Simulation summary

CuAuSn (I4/mmm), point defect Au_Cu^0, 30-atom cell by DFT-LDA → mean density of states in a window of roughly ±0.4 eV centred on E_F 0.293 states/eV per atom
Pt2Al3 (P-3m1), point defect V_Al^0 (11-fold site), under -0.8% of biaxial strain in the (0001) plane, 30-atom cell by r2SCAN meta-GGA → mean density of states in a window of roughly ±0.4 eV centred on E_F 0.242 states/eV per atom
Cs2CrFeCl6 (C2/m) by SevenNet-l3i5 (machine-learned potential) → cell volume per atom 28.3 Å³/atom
Na2Ga2Si3GeO12 (P1) by DFT (PBE) (remark: doubtful: it includes the strain energy of another functional's geometry) → mixing energy relative to NaGaSi2O6 and NaGaGe2O6 in the C2/c structure 4.306 meV per atom
(11-20) ordered SnSe0.5Te0.5 surface (R-3m), 4.3 Å film by DFT (PBE) → electron affinity (EA) 3.67 eV
NbWTe4 (P-6m2), neutral Te-on-Nb antisite, 24-atom cell, from the pure elements by PET-OMat-S (machine-learned potential) (remark: doubtful: it includes the strain energy of another functional's geometry) → energy of formation 2.68 eV
ordered InP0.5Sb0.5 (R3m) by PET-OMat-S (machine-learned potential) → incompressibility 43 GPa
B2 AlNi, point defect Ga_Al, 1 in 16 by AM05 → mean density of states in a window of roughly ±0.4 eV centred on E_F 0.446 states/eV per atom
(10-10) NbMn surface (R-3m), 3.5 Å film by DFT (PBE) (remark: doubtful) → work function 4.31 eV
GaAlO3 (P1), point defect Ga_Al^0 (6-fold site), 30-atom cell, from the pure elements by SevenNet-l3i5 (machine-learned potential) → energy of formation 2.93 eV
Sr2ScVO6 (I4/m), point defect Vac_O^0 (6-fold site), 30-atom cell by DFT (PBE) → mean outward relaxation of the nearest neighbours around the defect 0.200 Å, largest displacement magnitude among host-lattice atoms 0.449 Å
(0 1 0) CsGaSe3 surface (P2_1/c), 12.8 Å film by PBE0@PBE → computed smallest direct gap 3.644 eV; vs experiment: CsGaSe3 (P21/c): optical gap = 2.17 eV (at an unstated temperature, by diffuse reflectance, on a powder)